intermetallic TiPd$_{2}$ (I4/mmm), cadmium dopant on a titanium site, 1 in 9 by DFT-r2SCAN -> lattice constant a 3.245 Å, unit cell dimension c 8.748 Å, doped-site bond distance d$_{avg}$, averaged over the 14 nearest neighbours 2.922 Å, relative change in mean atomic volume 0.853 %
Si6Ge5Sn (Pm) by DFT-r2SCAN -> lattice constant a 6.898 Å, unit cell dimension b 3.981 Å, unit cell dimension c 9.737 Å
Sn$_{4}$S$_{4}$Se$_{3}$Te (Cm), indium dopant on a tin site (site 3 of 3), 1 in 8 by DFT-r2SCAN -> lattice constant a 13.09 Å, unit cell dimension b 7.615 Å, unit cell dimension c 7.645 Å, doped-site bond distance d$_{avg}$, averaged over the 6 nearest neighbours 2.711 Å, relative change in mean atomic volume -0.628 %
AlBP$_{2}$ (Pmn2$_{1}$), gallium dopant on an aluminum site, 1 in 8 by DFT-r2SCAN -> lattice constant a 3.474 Å, unit cell dimension b 6.313 Å, unit cell dimension c 5.743 Å, doped-site bond distance d$_{avg}$, averaged over the 4 nearest neighbours 2.315 Å, relative change in mean atomic volume -0.092 %
ordered Si$_{0.5}$Sn$_{0.375}$Ge$_{0.125}$ (P$\bar{4}$3m), arsenic dopant on a germanium site, 1 in 4 by DFT-r2SCAN -> lattice constant a 5.909 Å, doped-site bond distance d$_{avg}$, averaged over the 4 nearest neighbours 2.502 Å, relative change in mean atomic volume 0.543 %
CaGe$_{2}$O$_{5}$ (Pbam), gallium dopant on a germanium site (5-fold site), 1 in 8 by DFT-r2SCAN -> lattice constant a 7.368 Å, unit cell dimension b 8.318 Å, unit cell dimension c 5.720 Å, doped-site bond distance d$_{avg}$, averaged over the 5 nearest neighbours 1.916 Å, relative change in mean atomic volume 0.973 %
SbS (P$\bar{3}$m1), bismuth dopant on an antimony site (site 2 of 3), 1 in 18 by r²SCAN+D3(BJ) (remark: doubtful: the cells may differ in a second way, such as a distortion that only some of them made, so their differences needn't come from the stated change) -> lattice constant a 3.966 Å, unit cell dimension c 23.03 Å, relative change in mean atomic volume 1.655 %
strontium hafnium arsenide SrHf$_{3}$As$_{4}$ (P6$_{3}$/mmc), zirconium dopant on a hafnium site (site 2 of 2), 1 in 18 by DFT-r2SCAN -> lattice constant a 3.909 Å, unit cell dimension c 26.55 Å, doped-site bond distance d$_{avg}$, averaged over the 6 nearest neighbours 2.741 Å, relative change in mean atomic volume 0.131 %
rock-salt ScS (Fm-3m), Cu substituting for Sc, 1 in 16 by DFT-r2SCAN -> lattice constant a 5.217 Å, doped-site bond distance d$_{avg}$, averaged over the 6 nearest neighbours 2.588 Å, relative change in mean atomic volume 0.451 %
intermetallic PdNi$_{7}$ (P4/mmm), gold dopant on a palladium site, 11.1% Au by DFT-PBEsol -> lattice constant a 2.521 Å, unit cell dimension c 13.86 Å, doped-site bond distance d$_{avg}$, averaged over the 12 nearest neighbours 2.608 Å, relative change in mean atomic volume 0.342 %
CdHgOSe (Pca2$_{1}$) by DFT-r2SCAN -> lattice constant a 6.702 Å, unit cell dimension b 7.966 Å, unit cell dimension c 6.433 Å, ρ 7.890 g cm⁻³, mean nearest-neighbour (NN) spacing 2.306 Å, shortest interatomic distance 2.195 Å
intermetallic MgYRh (Pnma) by DFT-r2SCAN -> lattice constant a 7.055 Å, unit cell dimension b 4.100 Å, unit cell dimension c 8.529 Å
TaNO (C2/m), Bi substituting for Ta (next to 4 N and 2 O), 1 in 16 by DFT-HSE06 -> lattice constant a 13.12 Å, unit cell dimension b 3.846 Å, unit cell dimension c 6.755 Å, doped-site bond distance d$_{avg}$, averaged over the 6 nearest neighbours 2.179 Å, relative change in mean atomic volume 1.203 %
silver zinc indium telluride AgZn$_{2}$InTe$_{4}$ (I$\bar{4}$2m), gold dopant on a zinc site, 1 in 8 by DFT-r2SCAN -> lattice constant a 6.314 Å, unit cell dimension c 12.57 Å, doped-site bond distance d$_{avg}$, averaged over the 4 nearest neighbours 2.727 Å, relative change in mean atomic volume 0.158 %
potassium gold germanide K$_{4}$Au$_{7}$Ge$_{2}$ (R$\bar{3}$m), silicon dopant on a germanium site, 1 in 4 by DFT-r2SCAN -> lattice constant a 6.486 Å, unit cell dimension c 27.90 Å, doped-site bond distance d$_{avg}$, averaged over the 4 nearest neighbours 2.389 Å, relative change in mean atomic volume -1.160 %
lithium tungsten fluoride LiWF$_{6}$ (Fm$\bar{3}$m) by DFT-PBEsol -> lattice constant a 7.828 Å
KTaO3 (Cmmm) by DFT-r2SCAN -> lattice constant a 5.833 Å, unit cell dimension b 11.63 Å, unit cell dimension c 3.943 Å
In7GaS8 (Pm), Si substituting for In (site 5 of 5), 14.3% Si by DFT-r2SCAN (remark: doubtful) -> lattice constant a 4.193 Å
ordered Sn$_{0.125}$Si$_{0.875}$C (Fmm2), phosphorus dopant on a carbon site (site 2 of 4), 6.25% P by DFT-r2SCAN -> lattice constant a 6.364 Å, unit cell dimension b 12.71 Å, unit cell dimension c 8.959 Å, doped-site bond distance d$_{avg}$, averaged over the 4 nearest neighbours 2.187 Å, relative change in mean atomic volume 3.606 %
barium copper antimonide BaCuSb (P6$_{3}$/mmc), silicon dopant on an antimony site, 1 in 8 by DFT-r2SCAN -> lattice constant a 4.544 Å, unit cell dimension c 9.681 Å, doped-site bond distance d$_{avg}$, averaged over the 3 nearest neighbours 2.403 Å, relative change in mean atomic volume -1.203 %
intermetallic Pt$_{2}$Al$_{3}$ (P$\bar{3}$m1), zinc dopant on an aluminum site (11-fold site), 1 in 27 by DFT-r2SCAN -> lattice constant a 4.207 Å, unit cell dimension c 5.199 Å, doped-site bond distance d$_{avg}$, averaged over the 11 nearest neighbours 2.803 Å, relative change in mean atomic volume 0.013 %
Ba2V3O9 (P21) by DFT-r2SCAN -> lattice constant a 8.315 Å, unit cell dimension b 5.897 Å, unit cell dimension c 9.350 Å, lattice angle β of the conventional cell 114.4 degrees; vs measured: a = 8.117, b = 5.97, c = 9.29 Å (single crystal, single-crystal diffraction, on the paper's own axes)
intermetallic Zr$_{5}$In (Cmmm) by DFT-r2SCAN -> lattice constant a 4.473 Å, unit cell dimension b 13.77 Å, unit cell dimension c 4.436 Å, ρ 6.940 g cm⁻³, mean nearest-neighbour (NN) spacing 3.150 Å, shortest interatomic distance 3.150 Å
CoPt5Ni4 (P4/mmm), Zn substituting for Pt (site 2 of 3), 20% Zn by DFT-PBEsol -> lattice constant a 2.671 Å, unit cell dimension c 17.64 Å, doped-site bond distance d$_{avg}$, averaged over the 12 nearest neighbours 2.545 Å, relative change in mean atomic volume -2.281 %
HfSnS$_{2}$Se$_{2}$ (C2), chlorine dopant on a sulfur site (3-fold site), 1 in 8 by DFT-r2SCAN -> lattice constant a 13.12 Å, unit cell dimension b 7.608 Å, unit cell dimension c 7.448 Å, doped-site bond distance d$_{avg}$, averaged over the 3 nearest neighbours 2.781 Å, relative change in mean atomic volume 1.532 %
intermetallic RuNi$_{2}$Cu (R3m) by DFT-r2SCAN -> lattice constant a 2.562 Å, unit cell dimension c 24.75 Å, ρ 9.981 g cm⁻³, mean nearest-neighbour (NN) spacing 2.492 Å, shortest interatomic distance 2.463 Å
wurtzite cadmium sulphide (P6$_{3}$mc), titanium dopant on a cadmium site, 5.56% Ti by DFT-r2SCAN -> lattice constant a 4.160 Å, unit cell dimension c 6.762 Å, relative change in mean atomic volume -0.238 %
palladium silicide (P31m), tungsten dopant on a palladium site (4-fold site), 1 in 18 by DFT-r2SCAN -> lattice constant a 6.492 Å, unit cell dimension c 3.511 Å, doped-site bond distance d$_{avg}$, averaged over the 4 nearest neighbours 2.467 Å, relative change in mean atomic volume 1.147 %
ordered AlAs$_{0.875}$Sb$_{0.125}$ (Pmm2) by DFT-r2SCAN -> lattice constant a 4.060 Å, unit cell dimension b 8.126 Å, unit cell dimension c 11.46 Å
ordered Sn$_{0.75}$Ge$_{0.25}$O$_{2}$ (Pmmm), fluorine dopant on an oxygen site (site 4 of 4), 1 in 16 by DFT-r2SCAN -> lattice constant a 3.175 Å, unit cell dimension b 6.620 Å, unit cell dimension c 6.762 Å, doped-site bond distance d$_{avg}$, averaged over the 3 nearest neighbours 2.142 Å, relative change in mean atomic volume 3.234 %
ScZr4N (P-1) by DFT-r2SCAN -> lattice constant a 5.622 Å, unit cell dimension b 6.191 Å, unit cell dimension c 7.747 Å
intermetallic Mg$_{2}$CeNi$_{9}$ (R$\bar{3}$m) by DFT-PBEsol -> lattice constant a 4.782 Å, unit cell dimension c 23.44 Å